| Crystal | Symmetry | Case | measured | Theory | Remark | Average volume per atom [Å3/atom] |
|---|---|---|---|---|---|---|
| Se | #63 | - | Se (P21/c): volume 30.28 Å³/atom (diffraction) | vdW-DF | - | 35.2 |
| ZnCoLa | #187 | - | - | r²SCAN | doubtful: a missing or small moment may come from starting with too little spin, or none | 20.6 |
| zinc-blende MgTe | - | - | MgTe (P63mc): volume 33.00 Å³/atom (diffraction) | PET-OMat-S (machine-learned potential) | - | 34.5 |
| Sn2CaSrTeS3 | #6 | - | - | PET-OMat-S (machine-learned potential) | - | 29.0 |
| RhNaF6 | #148 | -1.6% biaxial strain in the (0001) plane | - | PBEsol | - | 15.0 |
| α-HgS | - | +1.6% biaxial strain in the (11-20) plane | unstrained HgS (P3221): volume 23.55 Å³/atom (diffraction) | r2SCAN+D4+SOC | - | 24.9 |
| NbSb4 | C2/c | - | - | HSE06 | - | 27.6 |
| NaAlSnTe4 | I-4 | - | - | MS1 | - | 38.3 |
| AlRbS2 | #15 | - | - | r²SCAN | - | 28.6 |
| GaSc5N6 | #10 | - | - | PBEsol | - | 10.9 |
| MgB2C2 | #58 | - | - | PET-OMat-S (machine-learned potential) | - | 9.3 |
| PdFe2 | #65 | - | - | PBEsol | - | 12.6 |